DFT results

In experiments on K2WO4 (C2/m), the volume is 18.36 Å³/atom (diffraction). With vdW-DF3-opt2, we obtain for potassium tungstate in C2/m an atomic volume of 18.0 Å³ per atom.
In the lab, NiSbTi (F-43m) shows a volume of 16.92 Å³/atom (diffraction). With r²SCAN+D3, we obtain for half-Heusler NiSbTi an atomic volume of 16.9 Å³ per atom.
With revTPSS, we obtain for NaCl-type calcium selenide an atomic volume of 26.1 Å³ per atom.
Measurements on CeCoIn5 (P4/mmm) find a volume of 22.80 Å³/atom (diffraction). With RPBE, we obtain for CeCoIn5 in P4/mmm an atomic volume of 24.1 Å³ per atom.
Experimentally, CoCr2O4 (Fd-3m) has a volume of 10.34 Å³/atom (diffraction). Calculations on spinel cobalt chromite in Fd-3m with r²SCANh yield an atomic volume of 10.3 Å³ per atom.
With AM05, we obtain for orthorhombic dimolybdenum carbide an atomic volume of 12.1 Å³ per atom.
With revTPSS, we obtain for chromium germanium carbide MAX phase in P63/mmc an atomic volume of 11.0 Å³ per atom.
Experiment gives WCl6 (R-3) a volume of 25.50 Å³/atom (diffraction). With PBE0, we obtain for tungsten hexachloride in R-3 an atomic volume of 35.3 Å³ per atom.
Measurements on PtS2 (P-3m1) find a volume of 18.26 Å³/atom (diffraction). With revPBE, we obtain for 1T-platinum disulfide in P-3m1 (remark: it relaxed far from the starting structure) an atomic volume of 30.5 Å³ per atom.
With vdW-DF-cx, we obtain for Cd2SiO4 in Fddd an atomic volume of 12.5 Å³ per atom.
Measurements on Au (Fm-3m) find a volume of 16.88 Å³/atom (293 K, diffraction). Calculations on gold in Fm-3m with revPBE yield an atomic volume of 18.4 Å³ per atom.
In the lab, HoPO4 (I41/amd) shows a volume of 11.86 Å³/atom (diffraction). Calculations on xenotime holmium phosphate with SCAN yield an atomic volume of 11.6 Å³ per atom.
Experiment gives LaNbO4 (C2/c) a volume of 13.85 Å³/atom (diffraction). With r²SCAN+D3, we obtain for monoclinic lanthanum niobate an atomic volume of 13.8 Å³ per atom.
In the lab, Ni3P (I-4) shows a volume of 10.98 Å³/atom (diffraction). With PET-OMat (a learned potential that was trained on PBE), at its own relaxed structure and not DFT's, we obtain for Ni3P in I-4 an atomic volume of 10.9 Å³ per atom.
When NiY (Pnma) is measured, the volume is 20.34 Å³/atom (diffraction). Calculations on FeB-type NiY with LAK yield an atomic volume of 21.2 Å³ per atom.
Measurements on TiC (Fm-3m) find a volume of 10.13 Å³/atom (diffraction). With r²SCAN+D4, we obtain for B1 titanium carbide an atomic volume of 10.1 Å³ per atom.
Calculations on In3Ru in P42/mnm with HSE06 yield an atomic volume of 22.3 Å³ per atom.
Measurements on YbPO4 (I41/amd) find a volume of 11.52 Å³/atom (diffraction). Calculations on YbPO4 in I41/amd with r²SCANh yield an atomic volume of 11.5 Å³ per atom.
As measured, KBH4 (P42/nmc) has a volume of 12.01 Å³/atom (diffraction). With PET-OMat (a learned potential that was trained on PBE), at its own relaxed structure and not DFT's, we obtain for potassium borohydride in P42/nmc an atomic volume of 12.6 Å³ per atom.
Measurements on Pt2Si (I4/mmm) find a volume of 15.49 Å³/atom (diffraction). With OFR2, we obtain for diplatinum silicide in I4/mmm an atomic volume of 15.3 Å³ per atom.
In the lab, Ir (Fm-3m) shows a volume of 14.15 Å³/atom (diffraction). Calculations on face-centered cubic iridium with r²SCANh yield an atomic volume of 14.1 Å³ per atom.
Measurements on CsO6ScSe2 (Pnma) find a volume of 17.12 Å³/atom (298 K, diffraction). Calculations on CsO6ScSe2 in Pnma with rVV10 yield an atomic volume of 17.3 Å³ per atom.
Experiment gives TlGaSe2 (C2/c) a volume of 28.00 Å³/atom (diffraction). Calculations on monoclinic thallium gallium diselenide with LAK yield an atomic volume of 30.4 Å³ per atom.
Experimentally, MgCr2O4 (Fd-3m) has a volume of 10.32 Å³/atom (293 K, diffraction). With r²SCAN+rVV10, we obtain for magnesium chromite in Fd-3m an atomic volume of 10.3 Å³ per atom.
Experimentally, TmAs (Fm-3m) has a volume of 23.28 Å³/atom (diffraction). With vdW-DF-cx, we obtain for NaCl-type thulium arsenide an atomic volume of 22.8 Å³ per atom.
As measured, InNaSe2 (R-3m) has a volume of 23.79 Å³/atom (diffraction). Calculations on InNaSe2 in R-3m with BEEF-vdW yield an atomic volume of 25.2 Å³ per atom.
Measurements on GaMo3 (Pm-3n) find a volume of 15.06 Å³/atom (65 K, diffraction). With r2SCAN, we obtain for A15 GaMo3 an atomic volume of 15.1 Å³ per atom.
In the lab, Cd3P2 (Pn-3m) shows a volume of 22.25 Å³/atom (diffraction). Calculations on α-Cd3P2 in P42/nmc with optB86b-vdW yield an atomic volume of 23.8 Å³ per atom.
With BEEF-vdW, we obtain for lutetium monosilicide in Cmcm an atomic volume of 20.0 Å³ per atom.
Calculations on chalcopyrite cadmium tin phosphide with B3LYP yield an atomic volume of 26.7 Å³ per atom.
Experimentally, Au2Ho (I4/mmm) has a volume of 20.15 Å³/atom (diffraction). With rev-vdW-DF2, we obtain for Au2Ho in I4/mmm an atomic volume of 20.4 Å³ per atom.
With SCAN, we obtain for chromium(III) fluoride in R-3c an atomic volume of 11.5 Å³ per atom.